DFT results

According to DFT-HSE06, TiMoN2O2 (C2/m) (+1% biaxial strain in the (010) plane) has a calculated band gap E$_g$ of 2.58 eV.

At the DFT-PBEsol level, monoclinic Ge$_2$Bi$_2$SeTe$_4$ (Cm, no. 8) (+1% biaxial strain in the (001) plane) (remark: doubtful: the k-points may have missed a band edge, or a crossing of bands) shows a calculated band gap E$_g$ of 0.25 eV.

At the HSE06@PBE level, monoclinic ordered Ge$_{0.1}$Si$_{0.9}$ (Cm, no. 8) shows a calculated band gap E$_g$ of 1.11 eV.

According to DFT-PBE, trigonal HgAs$_2$O$_6$ (P$\bar{3}$1m, no. 162) (+2.25% biaxial strain in the (0001) plane, other dimensions held) has a calculated band gap E$_g$ of 0.21 eV.

At the DFT-PBEsol level, orthorhombic AlNa$_3$CSe (Ima2, no. 46) (+1% biaxial strain in the (001) plane) shows a calculated band gap E$_g$ of 0.50 eV.

According to DFT-HSE06, hexagonal CuCsI$_3$ (P6$_3$/mmc, no. 194) (on the lattice of CsMnI3) has a calculated band gap E$_g$ of 0.00 eV.

At the DFT-HSE06 level, orthorhombic ordered Ti$_{0.5}$Hf$_{0.5}$O$_2$ (Cmmm, no. 65) (-1.6% biaxial strain in the (001) plane) shows a calculated band gap E$_g$ of 3.81 eV. Experimentally, Ti0.5Hf0.5O2 (orthorhombic, Pbcn) has an optical gap of 3.42 eV (nanostructure, nanocrystalline sputtered film, allowed indirect transition, optical transmission).

At the DFT-r2SCAN level, rhombohedral Al$_2$AsBi (R3m, no. 160) shows a calculated band gap E$_g$ of 0.15 eV.

At the PBE0@PBE level, α-AlNaO$_2$ (+0.5% uniaxial strain along [1-100]) shows a calculated band gap E$_g$ of 7.15 eV.

At the HSE06@PBE level, tetragonal Sn$_3$CdO$_4$ (P4mm, no. 99) shows a calculated band gap E$_g$ of 1.15 eV.

According to rev-vdW-DF2, rhombohedral HgPbS$_2$ (R$\bar{3}$m, no. 166) (at 2 GPa) has a calculated band gap E$_g$ of 0.00 eV.

At the RPBE level, orthorhombic Cd$_2$Co (Fddd, no. 70) shows a calculated band gap E$_g$ of 0.00 eV.

According to DFT-PBEsol, monoclinic MnCa$_3$O$_4$ (C2/m, no. 12) (+1% biaxial strain in the (010) plane) has a calculated band gap E$_g$ of 1.03 eV.

According to HSE06@PBE, tetragonal MgTe$_3$ (P$\bar{4}$2$_1$m, no. 113) has a calculated band gap E$_g$ of 0.94 eV.

According to PBE0, CuPt-ordered GaP$_{0.5}$As$_{0.5}$ has a calculated band gap E$_g$ of 2.29 eV. Measurements on GaP0.5As0.5 (alloy, F-43m) find a band gap of 2.0 eV (300 K).

At the DFT (LDA) level, C40 MoSi$_2$ shows a calculated band gap E$_g$ of 0.00 eV.